Calculated properties

B1 NaF, structure from r2SCAN relaxation by hybrid DFT (HSE06) → calculated band gap E_g 8.6 eV; vs lab value: band gap = 11.0 eV
monoclinic GaTe (space group C2/m) by r2SCAN+D4 → frequency of the highest optical mode at Γ with LO–TO splitting 285 cm⁻¹
cubic BaF2 (space group #225), structure from r2SCAN relaxation by RPA → E_form -4.1 eV atom⁻¹; vs lab value: formation enthalpy = -287.9 kcal/mol (298 K)
Eu9MgB20O41S2 (space group #176) by PBE+D3 → magnetic moment per atom 0.8 μB/atom
gahnite (ZnAl2O4) by r2SCAN+D4 → calculated minimum direct band gap 4.83 eV
CsNO3 (space group P31) by vdW-DF-cx → cell volume per atom 18 Å^3/atom; vs lab value: volume = 18.00 Å³/atom (diffraction)
alpha-LiAlSi2O6 by r2SCAN0 → calculated band gap E_g 9.0 eV
klockmannite CuSe by revPBE+D3 → calculated band gap E_g 0.0 eV
rock-salt BaO (space group Fm-3m) by PET-OMATPES (a learned potential that was trained on r2SCAN), at its own relaxed structure and not DFT's → cell volume per atom 21 Å^3/atom
YAG (Y3Al5O12) (space group Ia-3d), on the r2SCAN structure by G0W0@HSE06 → calculated band gap E_g 7.8 eV; vs lab value: band gap = 8.0 eV
orthorhombic perovskite SmFeO3 by vdW-DF3-opt2 → cell volume per atom 12 Å^3/atom; vs lab value: volume = 11.63 Å³/atom (diffraction)
A15 Nb3Pb by DFT (r2SCAN) → E_form 0.0 eV atom⁻¹; vs lab value: formation enthalpy = -41.6 kJ/mol, or -0.1078 eV/atom (high-temperature direct synthesis calorimetry)